DFT results

With optB86b-vdW, we obtain for a free-standing 2D crystal of orthorhombic Sn2ZnO3 in Pmmn, orthorhombic (1 ML) a calculated minimum vertical band gap of 2.723 eV.

With HSE12, we obtain for a (001)-oriented film of CsLiPbSe2 (ca. 10 Å thick, in the ordered crystal's own setting, outermost Cs sites occupied by K) a calculated minimum vertical band gap of 2.553 eV.

Calculations on the (100) surface of triclinic Lu4Hf3O12 in P-1, triclinic (12.0 Å slab) with DFT-HSE06 yield a calculated minimum vertical band gap of 5.067 eV.

With HSEsol, we obtain for a free-standing 2D crystal of monoclinic Bi2Sb4SeTe8 in C2/m, monoclinic (number of layers: 2) a calculated minimum vertical band gap of 0.750 eV and a mh* (harmonic average over directions) of 0.545 m_e.

Calculations on the (010) surface of orthorhombic ordered Cs0.5K0.5C in Pnma, orthorhombic (11.7 Å slab) with r²SCAN+SOC yield a calculated minimum vertical band gap of 2.983 eV.

Calculations on a free-standing 2D crystal of rhombohedral CrS2 in R3m, rhombohedral (number of layers: 2) with HSE06+D3 yield a calculated minimum vertical band gap of 1.425 eV.

With DFT-HSE06, we obtain for AgHgSI in P212121 a calculated minimum vertical band gap of 2.554 eV.

Calculations on the (10-10) surface of SnGe in P63mc (11.2 Å film, hydrogen-capped) with HSE12s yield a calculated minimum vertical band gap of 0.985 eV.

With HISS+SOC, we obtain for the (010) surface of CdZn3Te4 in Cm (4.4 Å film) a calculated minimum vertical band gap of 3.263 eV.

Calculations on the (11-20) surface of rhombohedral ordered Cd0.25Hg0.75Te in R3m, rhombohedral (11.5 Å slab) with DFT-HSE06 yield a calculated minimum vertical band gap of 1.190 eV.

Calculations on the (100) surface of orthorhombic Mg2CdS2Se in Cmc2_1, orthorhombic (6.2 Å slab) with DFT-r2SCAN yield a calculated minimum vertical band gap of 3.231 eV.

With HISS, we obtain for a (001)-oriented film of Y2O3 (about 13 Å thick, with lutetium in place of the outermost yttrium) a calculated minimum vertical band gap of 4.755 eV.

With r²SCAN+D3(BJ), we obtain for the (110) surface of cubic CdPo in F-43m, cubic (7.1 Å slab) a calculated minimum vertical band gap of 1.222 eV.

Calculations on the (100) surface of monoclinic KLiZnTe2 in C2/m, monoclinic (12.0 Å slab) with DFT-HSE06 yield a calculated minimum vertical band gap of 2.374 eV.

Calculations on the (10-10) surface of trigonal Ra2SrPo3 in P-3m1, trigonal (17.4 Å slab) with HISS yield a calculated minimum vertical band gap of 1.592 eV.

Calculations on the (11-20) surface of TlGeSbBr6 in P312 (14.3 Å film) with DFT-HSE06 (remark: doubtful: the cells may differ in a second way, such as a distortion that only some of them made, so their differences needn't come from the stated change) yield a calculated minimum vertical band gap of 3.129 eV.

With HISS, we obtain for triclinic In2SiS2Se in P-1, triclinic a calculated minimum vertical band gap of 2.183 eV and a mh* (harmonic average over directions) of 0.667 m_e.

With HSEsol, we obtain for the (110) surface of tetragonal ordered In0.5Ga0.5As in I-42d, tetragonal (12.5 Å slab) a calculated minimum vertical band gap of 1.361 eV. Measurements on bulk In0.5Ga0.5As (alloy, F-43m) find a band gap of 0.75 eV.

With DFT-HSE06, we obtain for the (110) surface of orthorhombic ordered InP0.25As0.75 in Pmn2_1, orthorhombic (8.3 Å slab) a calculated minimum vertical band gap of 1.331 eV.

With DFT-r2SCAN, we obtain for BeHg4Te5 in Cm (remark: doubtful: the gap is so narrow that the bands may be crossed or inverted) a calculated minimum vertical band gap of 0.109 eV.

With HISS, we obtain for monoclinic Ca5As4P4 in C2/m, monoclinic a calculated minimum vertical band gap of 2.088 eV.

With AM05, we obtain for the (010) surface of orthorhombic Ag2AlF5 in Immm, orthorhombic (14.0 Å slab) a calculated minimum vertical band gap of 1.359 eV.

With HISS, we obtain for the (100) surface of tetragonal BaAgSF in P4/nmm, tetragonal (8.4 Å slab) a calculated minimum vertical band gap of 2.764 eV.

Calculations on the (100) surface of MgPb2SSe2 in Imm2 (10.2 Å film) with DFT (LDA) (remark: doubtful: the gap is so narrow that the bands may be crossed or inverted) yield a calculated minimum vertical band gap of 0.263 eV.

With HISS, we obtain for the (100) surface of orthorhombic Ag3AsS4 in Pmn2_1, orthorhombic (15.5 Å slab) a calculated minimum vertical band gap of 2.686 eV.

With HISS, we obtain for orthorhombic BaH2TeO2F4 in Pmn2_1, orthorhombic a calculated minimum vertical band gap of 7.229 eV. In experiments on it, the optical gap is 5.9 eV.

Calculations on the (11-20) surface of MgZn2P2 in P-3m1 (9.8 Å film) with HISS yield a calculated minimum vertical band gap of 1.688 eV.

With DFT-HSE06, we obtain for the (10-11) surface of trigonal Li2ZrF6 (6.3 Å slab) a calculated minimum vertical band gap of 9.058 eV.

Calculations on the (110) surface of BeGeAs2 in I-42d (7.6 Å film) with DFT-PBEsol yield a calculated minimum vertical band gap of 0.924 eV.

Calculations on a free-standing 2D crystal of trigonal Mg2Ga2S2Se3 in P-3m1, trigonal (1 ML) with HSE06+D3 yield a calculated minimum vertical band gap of 1.881 eV.

Calculations on the (11-20) surface of hexagonal SrAuBi in P6_3mc, hexagonal (4.8 Å slab) with HSEsol+SOC yield a calculated minimum vertical band gap of 0.810 eV.

With DFT-HSE06, we obtain for the (11-20) surface of trigonal ordered Cd0.5Hg0.5Te in P3m1, trigonal (11.5 Å slab) a calculated minimum vertical band gap of 1.596 eV.